Computed values

Crystal, Space group, System, Theory, Remark, Result, experiment
CClN, I4mm, at p = 2 GPa, PET-OMAD-S+D3(BJ) (machine-learned potential), -, mean atomic volume 18.7 Å^3/atom, CClN (Pmmn) at ambient pressure: volume 21.63 Å³/atom (diffraction)
Zr2Se5S, Pm, -, rev-vdW-DF2, -, ΔE_f -1.14 eV/atom, -
AlCoIrMn, P4222, -, r2SCAN, -, density of states within about 0.4 eV of the Fermi energy 0.638 states/eV per atom; spin polarisation near the Fermi level 19.07 %; maximum site-projected spin moment 3.592 μ_B; ΔE vs. F-43m order 25.76 meV per atom, -
LiO2Cl, Cmcm, -, B1WC, -, calculated E_gap 4.20 eV, -
AlInTe2, I4/mcm, relaxed from C2/c, PBEsol, -, mean atomic volume 28.9 Å^3/atom, -
AlFe8Ti3, P3m1, -, PBEsol, -, magnetic moment 0.52 Bohr magnetons per atom, -
InRu4Ti, F-43m, -, AM05, -, density of states within about 0.2 eV of the Fermi energy 1.141 states/eV per atom, -
Np, P4/nmm, -, PBEsol+SOC, doubtful, avg. Fermi velocity v_F 1.671 10⁵ m/s, -
C16H11ClO, P1, +0.5% biaxial strain in the (001) plane, r²SCAN+D3(BJ), -, orientationally averaged effective hole mass (harmonic average) 2.676 m_e; energy relative to the unstrained structure 0.026 meV per atom; direction-averaged in-plane stress σ_ip (positive for tension) 0.102 GPa, -
SnSi4C, P3m1, -3% biaxial strain parallel to (0001), r²SCAN+rVV10, -, density of states within about 0.4 eV of the Fermi energy 0.228 states/eV per atom; energy relative to the unstrained structure 15.70 meV per atom; direction-averaged in-plane stress σ_ip (positive for tension) -4.965 GPa, -
VAlO4, I41/amd, -, PET-MAD-S 1.6+D3(BJ) (machine-learned potential), -, elastic stiffness coefficient c44 115.7 GPa; VRH Poisson's ratio 0.354, -
NbAg3S2Se2, Cmm2, -, PET-OMat-S (machine-learned potential), -, lowest zone-center optical phonon frequency (negative if imaginary) 44.23 cm^-1, -
Ag5Pd4, Immm, +3% biaxial strain parallel to (100), EAM (force field), -, mean atomic volume 16.4 Å^3/atom, -
Zr3TiC2Sn2, P3m1, -, PET-MAD-S 1.6 (machine-learned potential), -, ΔE_f -0.87 eV/atom, -
WC-type NbN, -, under +3% shear between [0001] and [11-20], CHGNet 0.3.0 (machine-learned potential), -, energy relative to the unstrained structure 2.033 meV per atom; shear stress 2.031 GPa, -
HgCd2MgS4, P3m1, -, PBEsol, -, ΔE_f -0.70 eV/atom, -
BaSiTe3, C2/m, -, r2SCAN, -, orientationally averaged effective hole mass (harmonic average) 0.499 m_e, -
Bi2Zn2Ca, P-3m1, -, PBEsol, -, cell parameter a 4.537 Å; c-axis length 7.491 Å; density ρ 7.322 g/cm³; average nearest-neighbor distance 2.861 Å, -
Pt3MnO8, R-3m, -, LDA (VWN), -, maximum site-projected spin moment 2.678 μ_B, -
Mo3S4Se2, Cm, at p = 2 GPa, GFN1-xTB (tight binding), doubtful: it relaxed to a cell whose proportions differ from the given one's by over 8%, mean atomic volume 17.7 Å^3/atom, -
MgPbF4, Cmcm, -, vdW-DF2, -, ΔE_f -3.35 eV/atom, -
In5Pt2Zr, I4/mmm, -, rMS-RPBEl, doubtful: it includes the strain energy of another functional's geometry, ΔE_f -0.35 eV/atom, -
InAg2AsSe4, I-4, -, PBEsol, -, orientationally averaged effective hole mass (harmonic average) 0.801 m_e, -
In7AlAs8, Amm2, -, LDA, doubtful: it includes the strain energy of another functional's geometry, ΔE_f -0.23 eV/atom, -
K2ZrTaO6, Fm-3m, +2.25% biaxial strain in the (001) plane, SevenNet-l3i5 (machine-learned potential), -, energy relative to the unstrained structure 14.38 meV per atom; direction-averaged in-plane stress σ_ip (positive for tension) 6.877 GPa, -
AlCu2Ag2, Imm2, -, LDA, -, density of states within about 0.2 eV of the Fermi energy 0.268 states/eV per atom, -
TaY2N3O, Immm, at p = 5 GPa, vdW-DF3-opt1, doubtful: the gap is so narrow that the bands may be crossed or inverted, calculated lowest direct band-gap energy E_dir 0.067 eV, -
AsCl5, P63/mmc, -, MACE-MPA-0+D3(BJ) (machine-learned potential), -, mean atomic volume 27.5 Å^3/atom, -
CuPd2La2, C2/m, keeping the La2Au2Cu lattice, r2SCAN, -, calculated E_gap 0.00 eV, -
Cd6SSe2Te3, C2/m, -, r2SCAN, -, mean distance d_avg of the 6 nearest atoms from the Cd site 2.954 Å, -
LaMnSiN, P4/nmm, no spin, PBEsol, -, cell parameter a 3.765 Å; c-axis length 8.506 Å; density ρ 6.499 g/cm³; average nearest-neighbor distance 2.089 Å, -
BiMgCsBr6, P-31c, -, HSE06, -, density ρ 3.802 g/cm³; average nearest-neighbor distance 2.820 Å; cell parameter a 7.223 Å; c-axis length 16.35 Å; mean distance d_avg of the 6 nearest atoms from the Mg site 2.691 Å, -